Simulation summary

We ran r2SCAN+rVV10 on the point defect Ta<sub>Pb</sub> in tetragonal perovskite PbTiO<sub>3</sub> (1 in 8) (remark: doubtful: the cell isn't fully relaxed) and found that its net spin moment of the cell is 1 μB and its largest spin moment on one atom is 0.108 μB.
When a neutral Sc vacancy in ScAl5N6 (P-4m2) (48-atom cell, from the pure elements) is calculated with DFT-PBEsol, the formation energy is 8.89 eV.
We ran DFT-PBEsol on the point defect Gd<sub>Y</sub> in Y<sub>2</sub>Pt<sub>3</sub>NiGe<sub>4</sub> (C222) (1 in 6) and found that its substitution energy is -0.04 eV.
We ran DFT-r2SCAN on the point defect O<sub>F</sub> (5-fold site) in Fr<sub>2</sub>CuF<sub>5</sub> (P4/mmm) (20% O) and found that its lattice constant a is 6.667 Å, its lattice constant c is 4.101 Å, its mean distance from the doped site to its nearest neighbour is 1.838 Å and its change in volume per atom is 1.027 %.
We ran DFT-r2SCAN on a (11-20) slab of PtAuAg<sub>2</sub> (P-6m2) (7.0 Å film) and found that its mean distance to the nearest neighbour is 2.731 Å, its distance between the film's outermost nuclei is 5.739 Å and its shortest distance between two atoms is 2.550 Å.
When BaSrCoWO<sub>6</sub> (F-43m) is calculated with PBEsol+DMFT (remark: not the ground state), the largest lasting moment of a d shell in the paramagnet is 2.840 μB and the largest instantaneous moment of a d shell is 2.877 μB.
When the point defect Pd<sub>Rh</sub> in C15 PuRh<sub>2</sub> (1 in 16) is calculated with DFT-PBEsol, the substitution energy is 0.00 eV.
We ran DFT (LDA) on TiPtAuCu (I-4m2) and found that its density of states within about 0.4 eV of the Fermi level is 0.824 states/eV per atom.
We ran mBEEF on the (110) surface of BaCa2Au2 (Cmc21) (8.3 Å film) and found that its work function is 2.61 eV.
We ran r2SCAN+rVV10 on the point defect H<sub>i</sub><sup>×</sup> in BaAu<sub>2</sub>O<sub>2</sub> (I4<sub>1</sub>/amd) (30-atom cell, from the pure elements) (remark: doubtful: it includes the strain energy of another functional's geometry) and found that its formation energy is 0.68 eV.
We ran r2SCAN+D3(BJ) on a neutral Ga vacancy (next to 8 Ta) in Ta6Ga5 (P63/mmc) (44-atom cell) and found that its density of states within about 0.4 eV of the Fermi level is 0.410 states/eV per atom.
When a slab model of the (010) surface of CaMg<sub>2</sub>Cu<sub>2</sub> (about 9 Å thick (on the ordered crystal's own axes), with In for the outermost Mg) is calculated with DFT-r2SCAN (remark: doubtful), the density of states within about 0.2 eV of the Fermi level is 0.668 states/eV per atom.
We ran r2SCAN+rVV10 on the (10-10) surface of La3Pt2NiIn3 (P-62m) (6.6 Å film) and found that its density of states within about 0.2 eV of the Fermi level is 0.764 states/eV per atom.
We ran r2SCAN+rVV10 on LiC2HO2 (P-1) and found that its computed band gap is 3.56 eV.
We ran DFT-r2SCAN on B<sub>6</sub>As<sub>5</sub>Sb (Pm) and found that its lattice constant a is 5.969 Å, its lattice constant b is 3.437 Å and its lattice constant c is 8.423 Å.
When LaRh2B2N (I4/mmm) is calculated with PBEsol+DMFT, the largest lasting moment of a d shell in the paramagnet is 0.000 μB and the largest instantaneous moment of a d shell is 1.226 μB.
When CaAuZn<sub>3</sub> (I4mm) is calculated with PET-OMat-S (machine-learned potential), the lowest optical phonon at the zone centre (negative if imaginary) is 62.38 cm⁻¹.
We ran vdW-DF on a sheet of Y2GeCl2 (R-3m) (1 layer) (remark: doubtful: it includes the strain energy of another functional's geometry) and found that its formation energy is -1.84 eV/atom.
When the point defect Fe<sub>Al</sub> in double perovskite Sr<sub>2</sub>AlNbO<sub>6</sub> (1 in 4) is calculated with r2SCANh, the computed widest gap near the Fermi level is 2.486 eV, the computed gap between filled and empty levels is 2.486 eV, the net spin moment of the cell is 5 μB and the largest spin moment on one atom is 4.123 μB.
When a neutral In-on-Na antisite in KNaIn2I4 (P2/m) (32-atom cell, from the pure elements) is calculated with PET-MAD-S 1.6 (machine-learned potential), the formation energy is 1.83 eV.
We ran DFT-HSE06 on the point defect V<sub>Te</sub><sup>×</sup> (site 3 of 9) in a sheet of Sc<sub>2</sub>Bi<sub>2</sub>Sb<sub>2</sub>Te<sub>9</sub> (30-atom cell) (remark: doubtful) and found that its electron affinity is 4.61 eV.
When the point defect Cl<sub>S</sub> (site 6 of 7) in Ag<sub>4</sub>CdGe<sub>2</sub>S<sub>7</sub> (Cc) (1 in 14) is calculated with DFT-PBEsol, the substitution energy is 0.19 eV.
In the lab, undoped La2ZnTiO6 (P21/c) shows a band gap of 3.9 eV (powder, diffuse reflectance). When the point defect S<sub>O</sub> (site 3 of 3) in double perovskite La<sub>2</sub>ZnTiO<sub>6</sub> (1 in 24) is calculated with r2SCAN50, the computed widest gap near the Fermi level is 7.558 eV and the computed gap between filled and empty levels is 7.558 eV.
We ran DFT-r2SCAN on Rh<sub>2</sub>Ni<sub>3</sub> (Immm) and found that its formation energy is 0.02 eV/atom.